Q: What does PBE give for vanadium dioxide (VO2) (No. 139) (spins ferromagnetic) (remark: doubtful: it includes the strain energy of another functional's geometry)?
A: The heat of formation is -2.4 eV atom⁻¹.
In the lab, V2O4 (α, P21/c) shows a formation enthalpy of -341.1 kcal/mol (298 K).

Task: estimate the WC result for GaCuS2 (P3m1) (remark: without LO-TO splitting).
Answer: highest Γ-point phonon frequency 391 cm^-1
In experiments on GaCuS2 (chalcopyrite, I-42d), the highest zone-centre phonon is 372 cm⁻¹ (Raman spectroscopy).

Task: estimate the r²SCAN result for FeMn (No. 123) (-1.5% biaxial strain in the (100) plane) (remark: doubtful).
Answer: density of states within about 0.2 eV of the Fermi energy 1.356 states/eV per atom and ⟨vF⟩ 3.391 10⁵ m/s

Task: estimate the PBEsol result for Cu2FeSSe2 (No. 156) (+2% uniaxial strain along [11-20]).
Answer: magnetic moment per atom 0.3 μB/atom